{"compound": "KMgScN2", "space_group": "P-4m2", "method": "PBE+rVV10L", "min. optical phonon freq. at Γ (imag. as negative) [cm-1]": 54.17}
{"compound": "TaVO4", "space_group": "Cmmm", "system": "on the lattice of TaNbO4", "method": "DFT (PBE)", "magnetic moment per atom [μ_B/atom]": 0.3}
{"compound": "BeZn2S2Te", "space_group": "Imm2, No. 44", "method": "r2SCAN+D3(BJ)", "remark": "doubtful: it includes the strain energy of another functional's geometry", "formation energy per atom [eV/atom]": -0.8}
{"compound": "Cu2PbZrS4", "space_group": "Pm", "method": "PET-OMat-S (machine-learned potential)", "remark": "without LO-TO splitting", "highest-frequency Γ mode without LO–TO splitting [cm-1]": 332}
{"compound": "HfZr2NbN4", "space_group": "R3m, No. 160", "method": "MACE-MPA-0 (machine-learned potential)", "elastic tensor component C44 [GPa]": 148.4, "Voigt-Reuss-Hill Poisson ratio ν_VRH": 0.312, "speed of sound (longitudinal, polycrystalline) [km/s]": 6.871, "isotropic aggregate VS [km/s]": 3.592, "elastic Debye temperature θD [K]": 525.6}
{"compound": "Cd2Zn2S3Se", "space_group": "Pm, No. 6", "method": "DFT (PBEsol)", "electron effective mass m* [m_0]": 0.11}
{"compound": "InSbTe3", "system": "freestanding sheet", "method": "DFT (PBEsol)", "computed band gap [eV]": 0.4}
{"compound": "SbAuS3", "space_group": "R3c, No. 161", "system": "under 0.5 GPa", "method": "r2SCAN+D4", "D(EF) [states/eV per atom]": 0.411}
{"compound": "Ca2Cu", "space_group": "Pnma", "system": "+3.6% uniaxial strain along [100]", "method": "DFT (PBEsol)", "a [Å]": 6.160, "lattice parameter b [Å]": 4.065, "c [Å]": 14.10, "volumetric mass density [g cm⁻³]": 2.703, "⟨dNN⟩ [Å]": 2.786, "shortest Ca nearest-neighbour distance [Å]": 2.935}
{"compound": "InGaTe2", "space_group": "P4/mmm, No. 123", "method": "MACE-MPA-0 (machine-learned potential)", "formation energy per atom [eV/atom]": -0.3}
{"compound": "Cr4GeS8", "space_group": "F-43m", "method": "DFT (PBE)", "remark": "doubtful: the run may have ended in a false, metastable or unconverged electronic or spin state", "volumetric mass density [g cm⁻³]": 4.226, "⟨dNN⟩ [Å]": 2.237, "a [Å]": 9.451, "avg. NN distance at the Cr site (9 neighbors) [Å]": 2.470}
{"compound": "Sn", "space_group": "Ia-3", "method": "DFT (PBEsol)", "D(E) averaged from about 0.2 eV below to about 0.2 eV above EF [states/eV per atom]": 0.282}
{"compound": "Mn3FeGe4", "space_group": "R3, No. 146", "method": "MACE-MPA-0 (machine-learned potential)", "formation energy per atom [eV/atom]": -0.1}
{"compound": "cadmium metastannate (CdSnO3)", "space_group": "R32, No. 155", "method": "WC", "computed band gap [eV]": 0.4, "experiment": "CdSnO3 (Pnma): optical gap = 3.0 eV (at an unstated temperature)"}
{"compound": "Li2PtGa", "space_group": "F-43m, No. 216", "system": "-3% isotropic strain within the (110) plane", "method": "DFT (PBEsol)", "D(E) averaged from about 0.2 eV below to about 0.2 eV above EF [states/eV per atom]": 0.326, "average Fermi velocity [10⁵ m/s]": 8.848, "strain energy [meV/atom]": 15.62, "mean in-plane stress (negative in compression) [GPa]": -6.520}
{"compound": "BVSi2", "space_group": "R3m", "system": "at 2 GPa", "method": "DFT (PBE)", "a [Å]": 2.995, "c [Å]": 19.02, "volumetric mass density [g cm⁻³]": 3.976, "⟨dNN⟩ [Å]": 2.219, "shortest B nearest-neighbour distance [Å]": 2.090, "longest B bond length in the first coordination shell [Å]": 2.143}
{"compound": "TiVSi4", "space_group": "F222", "system": "at 3 GPa", "method": "r2SCAN meta-GGA", "cell volume per atom [Å^3/atom]": 13}
{"compound": "CoPtAl2", "space_group": "P4/mmm, No. 123", "method": "DFT (PBE)", "remark": "without LO-TO splitting", "highest-frequency Γ mode without LO–TO splitting [cm-1]": 401}
{"compound": "iridium (Ir)", "space_group": "Fd-3m, No. 227", "method": "CHGNet 0.3.0 (machine-learned potential)", "remark": "without LO-TO splitting", "highest-frequency Γ mode without LO–TO splitting [cm-1]": 288}
{"compound": "WTiO4", "space_group": "Cmmm, No. 65", "system": "[001] axis strained uniaxially by -0.5%", "method": "MACE-MPA-0 (machine-learned potential)", "remark": "doubtful: it relaxed to a cell whose proportions differ from the given one's by over 8%", "strain energy [meV/atom]": 0.190, "longitudinal stress in uniaxial tension (+) or compression (−) [GPa]": -1.054}
{"compound": "θ-tantalum nitride", "space_group": "P-6m2, No. 187", "system": "+3% isotropic strain within the (0001) plane", "method": "SevenNet-0 (machine-learned potential)", "cell volume per atom [Å^3/atom]": 11, "experiment": "unstrained TaN (P-6m2): volume = 10.78 Å³/atom (diffraction)"}
{"compound": "NbWSe4", "system": "freestanding sheet, both in-plane lattice constants changed by +0.5%", "method": "DFT (PBE)", "work function Φ [eV]": 5.3}
{"compound": "HfN", "space_group": "P63mc", "method": "TPSS", "D(E) averaged from about 0.2 eV below to about 0.2 eV above EF [states/eV per atom]": 0.694, "average Fermi velocity [10⁵ m/s]": 4.120}
{"compound": "TiSn2", "space_group": "I4/mcm", "system": "on the lattice of MnSn2", "method": "r2SCAN meta-GGA", "D(E) averaged from about 0.2 eV below to about 0.2 eV above EF [states/eV per atom]": 0.593}